[WC] Fe5Ni7 [C2/m]: density of states within about 0.4 eV of the Fermi level = 0.934 states/eV per atom, spin polarisation near the Fermi level = -49.05 %, largest spin moment on one atom = 2.688 μB
[hybrid DFT (HSE06)] tetragonal LiZnPO₄ [I4̄], (100) surface plane, 4.7 Å thick: calculated smallest direct gap = 5.707 eV
[r2SCAN+D3(BJ)] CdI2-type SiS2 [P-3m1]: lattice constant a = 3.272 Å, lattice constant c = 5.833 Å
[rev-vdW-DF2] Pb2Sn6Se7S [Cm]: mean electron effective mass = 0.20 m_e
[PBEsol+DMFT] hexagonal VSn₂ [P6₄22]: largest lasting moment of a d shell in the paramagnet = 0.791 μB, largest instantaneous moment of a d shell = 2.179 μB, mass enhancement of the quasiparticles = 1.729
[hybrid DFT (HSE06)] hexagonal BaNi₃ [P6₃/mmc], (112̄0) surface plane, 10.2 Å thick: calculated band gap = 0.00 eV
[DFT (PBEsol)] Ta2MoCo8Ni [P3m1]: density of states within about 0.4 eV of the Fermi level = 1.340 states/eV per atom, spin polarisation near the Fermi level = -17.45 %, largest spin moment on one atom = 1.016 μB
[SG4] alpha-UB₂C, (001) surface plane, 8.1 Å thick: calculated band gap = 0.00 eV; vs expt.: bulk UB2C (β, rhombohedral, R-3m): band gap = 0 eV (a metal, no gap)
[hybrid DFT (HSE06)] Rb2Pt3Se4 [Fmmm], Cl substituting for Se, 6.25% Cl: calculated widest gap near the Fermi level = 1.123 eV, calculated gap between filled and empty levels = 0.000 eV
[WC] monoclinic NbCl₃I [C2/m]: calculated widest gap near the Fermi level = 0.860 eV, calculated gap between filled and empty levels = 0.860 eV
[DFT (PBEsol)] hexagonal TaCrGaC [P6̄m2]: density of states within about 0.4 eV of the Fermi level = 0.661 states/eV per atom, largest spin moment on one atom = 0.000 μB
[r2SCAN+D3(BJ)] trigonal TaWMo₂N₄ [P3̄m1], neutral Ta vacancy, 32 atoms/cell: density of states within about 0.4 eV of the Fermi level = 0.363 states/eV per atom
[DFT (PBEsol)] Mg4Co [C2/c], Ni substituting for Co, 1 in 6: density of states within about 0.4 eV of the Fermi level = 0.554 states/eV per atom, spin polarisation near the Fermi level = -29.01 %, net spin moment of the cell = 4.299 μB, largest spin moment on one atom = 1.071 μB
[hybrid DFT (HSE06)] stannite Cu₂FeSnS₄, (100) surface plane, 13.5 Å thick (remark: not the ground state): ionization energy = 5.82 eV
[hybrid DFT (HSE06)] monoclinic wolframite-type CuWO₄, (001) surface plane, 5.0 Å thick (remark: not the ground state): electron affinity = 5.47 eV
[hybrid DFT (HSE06)] monoclinic DyNbO₄ [C2/c]: calculated band gap = 5.03 eV; vs expt.: band gap = 4.9 eV (monoclinic fergusonite, powder, 300 K, diffuse reflectance)
[vdW-DF2] CaPb2O2Cl2 [C2/m]: mean electron effective mass = 0.62 m_e
[r2SCAN+SOC] Ti3Ir2Zn3 [P-62m], neutral Zn interstitial, 24-atom cell: density of states within about 0.4 eV of the Fermi level = 0.510 states/eV per atom
[DFT (r2SCAN)] hexagonal Nb₂Mn₃Al [P6₃/mmc]: elastic constant C13 = 70.26 GPa, elastic constant C33 = 289.8 GPa, elastic constant C44 = 49.61 GPa, largest spin moment on one atom = 2.278 μB, Poisson's ratio (Hill average) = 0.230, longitudinal speed of sound in a polycrystal = 5.356 km/s
[DFT (r2SCAN)] rhombohedral Ti₄WAl₂C₃ [R3m], neutral Ti vacancy (site 3 of 4), 40 atoms/cell: mean outward shift of the defect site's first shell of neighbours = 0.080 Å, largest shift of a host atom = 0.080 Å
[DFT (PBEsol)] tetragonal NdFe₂Si₂ [I4/mmm], (101) surface plane, 7.3 Å thick: work function = 4.64 eV
[SOGGA] rhombohedral Co₃Sn₂ [R3̄m], neutral antisite Co on the Sn sublattice (6-fold site), 30-atom cell, Co-rich growth conditions (remark: doubtful: it includes the strain energy of another functional's geometry): formation energy = 1.96 eV
[HISS] V4MoMn5 [P4/mmm], (110) surface, 4.0 Å film (remark: doubtful): density of states within about 0.2 eV of the Fermi level = 0.542 states/eV per atom
[DFT (PBEsol)] Mg₂CuAl, (0001) film, ~13 Å thick, indexed on the ordered crystal's axes: lattice constant a = 4.350 Å, mean distance to the nearest neighbour = 2.649 Å, height between the outermost atoms = 11.17 Å
[DFT (r2SCAN)] rhombohedral CaTaN₂ [R3̄m], (101̄0) surface plane, 9.1 Å thick: work function = 3.74 eV
[AM05] rhombohedral MnNiF₆ [R3̄]: largest spin moment on one atom = 2.435 μB
[hybrid DFT (HSE06)] orthorhombic Sr₂SiO₄ [Fddd]: calculated band gap = 5.66 eV
[DFT (r2SCAN)] monoclinic Y2O3 [C2/m], (001) surface, 22.5 Å film: surface energy = 2.45 J/m2; vs expt.: Y2O3 (monoclinic, C2/m): mean surface energy = 2.78 J/m² (surface enthalpy)
[DD-r2SCANH] La2Cl5At [Pm], neutral Cl vacancy (site 5 of 5), 32-atom cell: calculated widest gap near the Fermi level = 3.295 eV, calculated gap between filled and empty levels = 1.790 eV, net spin moment of the cell = 1 μB, largest spin moment on one atom = 0.143 μB
[DFT (r2SCAN)] Ti₂Pd, (101) film, thickness ~12 Å, Mg replacing the outermost Ti atoms: work function = 3.32 eV
[r2SCAN+rVV10] rhombohedral NaCrSe₂ [R3m], (112̄0) surface plane, 7.4 Å thick (remark: doubtful: it includes the strain energy of another functional's geometry): surface energy = 0.86 J/m2
[PBEsol+SOC] trigonal CrFe₃Sb₄ [P3̄m1]: net magnetic moment = 0.64 μB/atom